Simulation summary

Pt2GaBi intermetallic (Pmmn, No. 59), -1% biaxial strain in the (001) plane
functional: GGA-PBE
density of states within about 0.2 eV of the Fermi level: 0.390 states/eV per atom

Hf5CuSn3 intermetallic (P6_3/mcm, No. 193), +2% biaxial strain in the (0001) plane
functional: GGA-PBE
density of states within about 0.4 eV of the Fermi level: 0.708 states/eV per atom

ordered MoSe1.5Te0.5 (P3m1, No. 156), +1.2% biaxial strain in the (0001) plane
functional: HSE06@PBE
calculated smallest direct gap: 1.548 eV
experimental value: MoSe1.5Te0.5 (alloy, P63/mmc): optical gap 1.42 eV (1 layer, photoluminescence peak)

yttrium carbide YC6 (Pm-3m, No. 221), on the lattice of YB6
functional: r²SCAN
mean distance to the nearest neighbour: 1.541 Å
mean distance from the C site to its 5 nearest neighbours: 1.837 Å

LaHg2 intermetallic (P6/mmm, No. 191), -2% biaxial strain in the (0001) plane
functional: PET-OMat-S (machine-learned potential)
lowest optical phonon at the zone centre (negative if imaginary): 33.02 cm⁻¹

W3GeSi5 (Fmm2, No. 42), -3% uniaxial strain along [001]
functional: r²SCAN
remark: doubtful
density of states within about 0.2 eV of the Fermi level: 0.072 states/eV per atom

In4PAs2Sb (Pm), -1% uniaxial strain along [010]
functional: LDA
calculated band gap: 0.00 eV

PbSnBi2 intermetallic (R3m, No. 160)
functional: LDA
lattice constant a: 4.291 Å
lattice constant c: 23.52 Å
density: 9.880 g/cm³
mean distance to the nearest neighbour: 3.131 Å

Sc2YInO6 (R3), +0.5% biaxial strain in the (0001) plane
functional: LDA
mean electron mass: 0.52 m_e

BaScInSi2 (Cmmm), +2.4% biaxial strain in the (001) plane
functional: GGA-PBE
longest distance from Sc to its first shell of neighbours: 2.838 Å
strain normal to the (001) plane: -3.517 %

ordered SnS0.5Se0.25Te0.25 (Pm, No. 6), -0.5% biaxial strain in the (001) plane
functional: rev-vdW-DF2
lattice constant a: 4.545 Å
lattice constant b: 4.147 Å
lattice constant c: 23.27 Å
density: 5.646 g/cm³
mean distance to the nearest neighbour: 2.728 Å
shortest distance from Se to its first shell of neighbours: 2.762 Å

Sc3YB2N6 (Cm, No. 8), -3% biaxial strain in the (100) plane
functional: LDA
mean electron mass: 1.06 m_e

In3AlSb2Bi2 (Cm)
functional: PET-OMat-S (machine-learned potential)
remark: without LO-TO splitting
top optical phonon: 280 cm-1

ordered ThSbSe0.5S0.5 (P2_1/m, No. 11), at 3 GPa
functional: GGA-PBEsol
volume: 24.2 Å³/atom

CsYAg8 (C2/m), on the lattice of CsYZn8
functional: GGA-PBE
mean distance to the nearest neighbour: 2.881 Å
mean distance from the Ag site to its first shell of neighbours: 3.035 Å

VO2 (I41/amd)
functional: SCAN
remark: doubtful: it includes the strain energy of another functional's geometry
energy relative to the C2/m structure: 51.86 meV/atom

tin lead germanide SnPbGe2 (Pmm2, No. 25)
functional: PET-OMat-S (machine-learned potential)
remark: without LO-TO splitting
top optical phonon: 128 cm-1

Sc2AlInN4 (Cm)
functional: PET-OMat-S (machine-learned potential)
energy of formation: -1.13 eV/atom

WMo2 intermetallic (P-3m1, No. 164), +3% uniaxial strain along [0001]
functional: r²SCAN
remark: without LO-TO splitting
top optical phonon: 241 cm-1

Pt7NiGeSi7 (Pm, No. 6), -1.2% uniaxial strain along [010]
functional: PET-OMat-S (machine-learned potential)
volume: 15.1 Å³/atom

Sn3MoSe4Te4 (P3m1)
functional: rev-vdW-DF2
density: 6.587 g/cm³
mean distance to the nearest neighbour: 2.835 Å
lattice constant a: 3.708 Å
lattice constant c: 27.06 Å
mean distance from the Sn site to its 6 nearest neighbours: 2.988 Å

cesium thallium fluoride CsTlF3 (Fm-3m, No. 225), -1.6% biaxial strain in the (110) plane
functional: GGA-PBEsol
volume: 20.9 Å³/atom

Au5Cu3Sn8 intermetallic (P2/m, No. 10), +2% uniaxial strain along [001]
functional: SCAN
density of states within about 0.4 eV of the Fermi level: 0.327 states/eV per atom

gallium sulfide GaS (Fm-3m, No. 225)
functional: LDA
density of states within about 0.2 eV of the Fermi level: 0.413 states/eV per atom
mean Fermi velocity: 8.953 10⁵ m/s

TaGeSi (Cm)
functional: LDA
density of states within about 0.2 eV of the Fermi level: 0.264 states/eV per atom

γ-SnF2, +1.5% uniaxial strain along [001]
functional: PET-OMat-S (machine-learned potential)
volume: 19.6 Å³/atom
experimental value: unstrained SnF2 (P212121): volume 18.11 Å³/atom (diffraction)

ordered In0.2Ga0.4Al0.4As (Cm, No. 8), +1% biaxial strain in the (001) plane
functional: r²SCAN
longest distance from Ga to its first shell of neighbours: 2.487 Å
strain normal to the (001) plane: -0.755 %

GeNbCSn (P3m1)
functional: LAK
density of states within about 0.2 eV of the Fermi level: 0.603 states/eV per atom
mean Fermi velocity: 3.982 10⁵ m/s

wurtzite AlAs (P63mc)
functional: r2SCAN+D3(BJ)-ATM
remark: without LO-TO splitting
top optical phonon: 369 cm-1
experimental value: AlAs (zinc blende, F-43m): highest zone-centre phonon 363 cm⁻¹ (Raman)

NbWMo2 intermetallic (Pm, No. 6), +1.5% biaxial strain in the (001) plane
functional: PET-OMAD-S (machine-learned potential)
volume: 16.1 Å³/atom

ordered Si0.5Ge0.5 (P3m1, No. 156), at 3 GPa
functional: PET-OMAD-S (machine-learned potential)
lowest optical phonon at the zone centre (negative if imaginary): 56.08 cm⁻¹

Pt10Zn3Sn3 (Amm2), +1.2% biaxial strain in the (100) plane
functional: GGA-PBEsol
calculated band gap: 0.00 eV